First-principles data

| Crystal | Space group | Functional | Remark | Computed band gap [eV] | experiment |
|---|---|---|---|---|---|
| lead uranium oxide (Pb3UO6) | P2_1/c | r²SCAN+rVV10 | - | 1.3 | - |
| KH2PO4 | Fdd2 | an optimally tuned hybrid | - | 10.0 | KH2PO4 (tetragonal paraelectric, I-42d): band gap = 7.6 eV |
| full-Heusler AuBa2Sb | - | DFT-HSE06 | - | 1.0 | - |
| CsCl-type AuGd | - | DFT-r2SCAN | - | 0.0 | - |
| lithium barium silver sulfide (LiBaAgS2) | P4/nmm | DFT-HSE06 | - | 2.6 | - |
| SmAuBi2 | P4/nmm | DFT-HSE06 | 4f levels left out | 0.0 | - |
| Ba2NaAsTe | P4/nmm | DFT-HSE06 | - | 1.0 | - |
| tin oxide (SnO) | P2_1/c | optB86b-vdW | - | 1.4 | SnO (P4/nmm): band gap = 0.7 eV (indirect, optical absorption) |
| yttrium silver chloride (YAg3Cl6) | R3 | DFT-HSE06 | - | 4.1 | - |
| lithium gold phosphide (Li2AuP) | Cmcm | HSEsol | - | 0.0 | - |
| AgTl2SbS4 | C2/c | DFT-HSE06 | - | 2.4 | - |
| Ir-Pb-Bi compound Ir3PbBi2 | P6/mmm | DFT-r2SCAN | - | 0.0 | - |